crystal & space group & theory & V/N [Å³/atom] & experiment \\
\hline
Cd2SSe & Pmc21 & Stillinger-Weber (force field) & 26.2 & - \\
Ge3CSi6 & Cm & PBE & 19.2 & - \\
wurtzite AlAs & P63mc & PBE & 23.6 & AlAs (F-43m): volume 22.67 Å³/atom (diffraction) \\
alpha-cristobalite GeO2 & - & PET-MAD-S 1.6 (machine-learned potential) & 14.7 & GeO2 (P42/mnm): volume 9.26 Å³/atom (diffraction) \\
TaV4WC6 & P-6 & PET-OMat-S (machine-learned potential) & 9.8 & - \\
CaBi2 & Cmcm & PBEsol & 29.9 & volume 30.82 Å³/atom (diffraction) \\
BaSnS2 & P21/c & r2SCAN & 29.6 & volume 28.57 Å³/atom (diffraction) \\
FeB-type YNi & Pnma & SevenNet-0 (machine-learned potential) & 20.2 & volume 20.34 Å³/atom (diffraction) \\
Si2N2O & Cmc21 & r2SCAN & 11.9 & volume 11.76 Å³/atom (diffraction) \\
Zn2Cd2S3Se & Amm2 & PBE & 23.8 & - \\
CaCd2Sb2 & C2/m & PBE & 29.5 & CaCd2Sb2 (P-3m1): volume 28.44 Å³/atom (diffraction) \\
ZrMoTe8 & P422 & PBE & 31.2 & - \\
elpasolite Rb2NaScF6 & - & SevenNet-l3i5+D3(BJ) (machine-learned potential) & 16.2 & - \\
SnSiGe2 & P-4m2 & LDA & 23.7 & - \\
TaCo2Al & P4/mmm & PET-OMat-S (machine-learned potential) & 13.2 & - \\
V5CrSi2 & P-4m2 & PBEsol & 12.3 & - \\
cubic BaZrO3 & - & optB88-vdW & 15.1 & volume 14.73 Å³/atom (diffraction) \\
LiMg2Ag3 & P-3m1 & MACE-MPA-0 (machine-learned potential) & 17.9 & - \\
zinc-blende ZnS & - & Stillinger-Weber (force field) & 19.7 & volume 19.84 Å³/atom (diffraction) \\
HfTiGe2 & Amm2 & PBE & 17.6 & - \\
TiZrC2 & P4/mmm & PET-OMAD-S (machine-learned potential) & 11.4 & - \\
In3GaSb4 & P-43m & PET-OMat-S (machine-learned potential) & 34.9 & - \\
AlGaAs2 & Cm & GFN1-xTB (tight binding) & 22.8 & - \\
C & R-3m & rev-vdW-DF2 & 9.0 & C (Fd-3m): volume 5.67 Å³/atom (diffraction) \\
SrAg4Sb2 & R-3m & r2SCAN & 23.6 & volume 23.19 Å³/atom (295 K, diffraction) \\
CsKPO3F & Pnma & r2SCAN & 18.3 & - \\
GaAlS3 & R3c & PBE & 18.2 & - \\
SiCO4 & C2221 & MACE-MPA-0 (machine-learned potential) & 10.6 & - \\
Cd2SeSO8 & Amm2 & MACE-MPA-0 (machine-learned potential) & 14.6 & - \\
Na4MgTe2Cl2 & I4/mmm & PBE & 26.4 & - \\
ZrNbP & Pnma & PBEsol & 16.6 & volume 17.08 Å³/atom (diffraction) \\
Mg4OF6 & P42/nmc & SevenNet-0 (machine-learned potential) & 10.7 & - \\